Compound & Symmetry & Case & observed & Method & Computed bandgap [eV] \\
\hline
orthorhombic GaAl$_{2}$P$_{3}$ & Imm2 & - & - & DFT (LDA) & 1.52 \\
rhombohedral CsKPtCl$_{3}$Br$_{3}$ & R3m & - & - & HSEsol & 2.71 \\
orthorhombic lithium magnesium nitride & - & - & LiMgN (alloy, Fm-3m): band gap = 3.3 eV & HSE06@PBE & 3.52 \\
HfMoZrTiO8 & P2 & - & - & DFT (LDA) & 0.00 \\
rhombohedral ordered AlP$_{0.5}$As$_{0.25}$Sb$_{0.25}$(11$\bar{2}$0) & R3m & film 8.0 angstroms in thickness & - & HSEsol & 1.44 \\
orthorhombic ordered Ge$_{0.25}$Si$_{0.75}$(010) & Pmc2$_{1}$ & H-passivated thin film, t = 13.4 Å & - & HSE06@PBE & 1.32 \\
trigonal stannic oxide & P3$_{2}$21 & - & SnO2 (P42/mnm): band gap = 3.5 eV (approximate) & HSE06@PBE & 3.04 \\
Ga$_{6}$Te$_{3}$Se$_{2}$S & - & two-dimensional (2D) nanosheet & - & HSE03 & 1.71 \\
monoclinic AlNO$_{4}$ & P2$_{1}$ & - & - & DFT (LDA) & 5.31 \\
trigonal MoSi$_{3}$C$_{4}$(11$\bar{2}$0) & P3m1 & film 7.7 angstroms in thickness & - & DFT-PBEsol & 0.00 \\
Mg2Cd2TeSe3 & C2 & - & - & hybrid DFT (HSE06) & 2.39 \\
Al3As2P & Cmc21 & - & - & GW (G0W0@PBE) & 2.47 \\
antifluorite Rb2Se & Fm-3m & (110) surface, 11.5 Å film & - & r²SCAN+D3(BJ)-ATM & 2.03 \\
titania & - & (001)-oriented film, ~9 Å thick & - & TPSS & 2.73 \\
rock-salt calcium selenide(001) & Fm$\bar{3}$m & film 8.9 angstroms in thickness & bulk CaSe (NaCl type, Fm-3m): band gap = 3.85 eV (single crystal, 2 K, indirect, X conduction band to Γ valence band) & HSE06@PBE & 3.44 \\
ZrTaIr2Si2 & Pmn21 & (100) surface, 7.7 Å film & - & DFT (LDA) & 0.00 \\